| Compound | Symmetry | System | experiment | Method | Remark | Result |
|---|---|---|---|---|---|---|
| 2H-WS2 | P63/mmc | - | thermal conductivity 2.9 W/(m K) (along c, 295 K, frequency-domain thermoreflectance) | rVV10 | doubtful: two programs disagree under rVV10 | c-axis lattice thermal conductivity at 300 K 3.340 W m-1 K-1 |
| CoAs2O6 | P-31m, No. 162 | - | - | DFT (r2SCAN) | not the ground state; without LO-TO splitting | highest-frequency Γ mode without LO–TO splitting 733 1/cm |
| Sr3CuAg2As3 | R32, No. 155 | - | - | r2SCAN+D3(BJ) | - | E_f -0.9 eV/atom |
| LaAuGa | Imm2, No. 44 | - | - | hybrid DFT (HSE06) | - | DOS within ~0.4 eV of EF 0.367 states/eV per atom |
| Pb2InO3F | P4/nmm | - | - | HISS | doubtful | harmonic average of the effective mass of holes over crystal directions 0.719 m_e |
| Ag2CdVTe4 | I-42m, No. 121 | uniaxial strain ∥ [001]: -0.5% | - | SevenNet-0 (machine-learned potential) | - | volume per atom 33 A^3/atom |
| PdGaO2 | R-3m, No. 166 | - | - | MS-B86bl | - | theoretical electronic band gap 0.0 eV |
| GePb3C3Sn | Amm2, No. 38 | - | - | hybrid DFT (HSE06) | - | volume per atom 21 A^3/atom |
| LiNbO3-type zinc metatitanate | - | - | - | DFT-PBEsol | - | lowest Γ-point phonon frequency excluding acoustic modes (imaginary reported as negative) 122.4 1/cm; orientation-averaged phonon thermal conductivity at 300 K 4.756 W m-1 K-1; κph(300 K) perpendicular to the c axis 4.598 W m-1 K-1; c-axis lattice thermal conductivity at 300 K 5.072 W m-1 K-1; Tr(κL)/3 at 300 K with zero isotopic mass variance 4.785 W m-1 K-1 |
| CdZn2HgSe3Te | Cm, No. 8 | - | - | WC | - | volume per atom 28 A^3/atom |
| TiNb4 | R-3m, No. 166 | - | - | PET-OMAD-S (machine-learned potential) | without LO-TO splitting | highest-frequency Γ mode without LO–TO splitting 201 1/cm |
| SrIrRhO6 | P312, No. 149 | - | - | PBEsol+SOC | doubtful | DOS within ~0.2 eV of EF 0.704 states/eV per atom; highest spin magnetic moment among all atomic sites 0.028 μ_B |
| SrCaS2 | R-3m, No. 166 | - | - | SCAN+rVV10 | - | harmonic average of the effective mass of holes over crystal directions 0.536 m_e |
| HfRuI6 | P-31m, No. 162 | - | - | vdW-DF | - | E_f -0.9 eV/atom |
| Zn2Si | Fm-3m, No. 225 | -2% (001) biaxial strain | - | HSE12s | - | volume per atom 17 A^3/atom |
| GaAl2N2Sb | P2_1, No. 4 | - | - | DFT (LDA) | - | volume per atom 14 A^3/atom |